First-principles data

GGA-PBE gives EuTa2O6 (europium tantalum oxide) (No. 162) a formation energy of -2.98 eV atom⁻¹. r²SCAN gives LaPtGe (lanthanum platinum germanide) (No. 38) a formation energy of -1.19 eV atom⁻¹. GGA-PBE predicts that WRe2B (tungsten rhenium boride) (No. 62) has a formation energy of -0.22 eV atom⁻¹. When B1 F4 Li1 (P3121) is measured, the formation enthalpy is -1838.4 kJ/mol (298 K). r²SCAN predicts that B1 F4 Li1 (No. 152) has a formation energy of -3.17 eV atom⁻¹. r²SCAN gives LuVGe (lutetium vanadium germanide) (No. 139) a formation energy of -0.60 eV atom⁻¹. r²SCAN gives Pt3Hg2Zn (P4/mmm) (no spin) a formation energy of -0.22 eV atom⁻¹. In the lab, Ga2S3 (Cc) shows a formation enthalpy of -516 kJ/mol (298 K, thermochemical tables). HSEsol predicts that Ga2S3 (gallium sulfide) (No. 178) has a formation energy of -0.77 eV atom⁻¹. r²SCAN predicts that NaErCl4 (sodium erbium chloride) (No. 13) has a formation energy of -2.46 eV atom⁻¹. GGA-PBE predicts that In3TaS4 (indium tantalum sulfide) (No. 217) has a formation energy of -0.59 eV atom⁻¹. GGA-PBE gives the Ba-Yb-Sn compound BaYbSn (No. 62) a formation energy of -0.63 eV atom⁻¹. r²SCAN gives cubic ZnZrF6 a formation energy of -3.48 eV atom⁻¹. r²SCAN predicts that Rb2FeO3 (rubidium iron oxide) (No. 15) has a formation energy of -1.62 eV atom⁻¹. r²SCAN gives LiMn3Se4 (I-42m) a formation energy of -0.93 eV atom⁻¹. r²SCAN predicts that Ge1 Ni4 Si3 (No. 6) has a formation energy of -0.41 eV atom⁻¹. r2SCAN+U predicts that Li2NiFe3F12 (P2) has a formation energy of -2.67 eV atom⁻¹. GGA-PBE gives NaFeAlH6 (sodium iron aluminum hydride) (No. 216) a formation energy of -0.07 eV atom⁻¹. r2SCAN+U gives CrWF6 (R-3) a formation energy of -2.78 eV atom⁻¹. r²SCAN predicts that PaOs4B4 (protactinium osmium boride) (No. 86) has a formation energy of -0.41 eV atom⁻¹. Experimentally, V2O5 (orthorhombic, Pmmn) has a formation enthalpy of -1551 kJ/mol (298 K). r²SCAN gives V2O5 (vanadium oxide) (No. 9) a formation energy of -2.43 eV atom⁻¹. r2SCAN+rVV10 gives Ruddlesden–Popper Cs2PbI2Cl2 a formation energy of -1.68 eV atom⁻¹. r²SCAN predicts that Bi2Mg3Al2Te3 (bismuth magnesium aluminum telluride) (No. 44) has a formation energy of -0.60 eV atom⁻¹. When Bi2Se3 (R-3m) is measured, the formation enthalpy is -33.5 kcal/mol, or -0.291 eV/atom (298 K, high-temperature calorimetry). GGA-PBE gives rhombohedral Bi2Se3 (R-3m) a formation energy of -0.39 eV atom⁻¹. r²SCAN gives V4CNH2 (P2/c) a formation energy of -0.67 eV atom⁻¹. r2SCAN+U+rVV10 predicts that Br2 F1 Fe1 (No. 71) has a formation energy of -1.30 eV atom⁻¹. GGA-PBEsol predicts that Rb3Pd4F12 (rubidium palladium fluoride) (No. 123) has a formation energy of -1.72 eV atom⁻¹. r²SCAN gives Gd2 Pd5 S6 Se2 (No. 21) a formation energy of -1.04 eV atom⁻¹. r²SCAN predicts that Fe9Co17Si6 (iron cobalt silicide) (No. 225) has a formation energy of -0.34 eV atom⁻¹. r²SCAN gives Tl4PbO3 (thallium lead oxide) (No. 160) a formation energy of -0.73 eV atom⁻¹. r²SCAN gives PbLa2CoO6 (lead lanthanum cobalt oxide) (No. 14) a formation energy of -2.40 eV atom⁻¹. r²SCAN predicts that Ni3 O8 Te1 Zn2 (No. 166) has a formation energy of -1.33 eV atom⁻¹. r²SCAN gives Pd2Sb (P-62m) a formation energy of -0.41 eV atom⁻¹. r²SCAN predicts that CuZn2GaTe4 (Pmn21) has a formation energy of -0.44 eV atom⁻¹.